Simulation summary

| Crystal | Symmetry | System | Functional | Result | lab value |
|---|---|---|---|---|---|
| rock-salt BaS | Fm-3m | - | revTPSS | volume 33.0 Å³ per atom | volume 32.58 Å³/atom (diffraction) |
| fcc La | - | - | r2SCAN+D4 | density of states within about 0.4 eV of the Fermi level 1.622 states/eV per atom | - |
| BeTe | F-43m | +2% uniaxial strain along [111] | PBEsol on HSE06 bands with spin–orbit coupling | electron mobility at 300 K (mean over directions) 399.6 cm²/(V s); electron mobility at 300 K (along the stress) 454.9 cm²/(V s); electron mobility at 300 K (across the stress, on average) 372.0 cm²/(V s); hole mobility at 300 K (mean over directions) 885.8 cm²/(V s); hole mobility at 300 K (along the stress) 368.0 cm²/(V s); hole mobility at 300 K (across the stress, on average) 1145 cm²/(V s) | unstrained BeTe (zincblende, F-43m): hole mobility 20 cm²/(V s) (298 K) |
| delafossite CuAlO2 | R-3m, #166 | +1.5% uniaxial strain along [11-20] | AM05 | computed band gap 1.90 eV | - |
| fluorite CdF2 | - | +0.8% biaxial strain in the (001) plane | AM05 | volume 13.4 Å³ per atom | unstrained CdF2 (Fm-3m): volume 13.03 Å³/atom (diffraction) |
| B2 ScRu | - | - | PET-OMat-S (machine-learned potential) | energy of formation -0.50 eV per atom | formation enthalpy -89 kJ/mol, or -0.4612 eV/atom (powder, direct synthesis calorimetry) |
| TaP | I4_1md, #109 | at 2 GPa | PET-OMAD-S (machine-learned potential) | elastic constant C44 108.4 GPa; Poisson's ratio (Hill average) 0.276; longitudinal speed of sound in a polycrystal 5.583 km/s; transverse speed of sound in a polycrystal 3.107 km/s; elastic Debye temperature 414.9 K | - |
| alpha-Ga2O3 | R-3c | - | DFT (PBE) | volume 10.1 Å³ per atom | Ga2O3 (C2/m): volume 10.44 Å³/atom (273 K, diffraction) |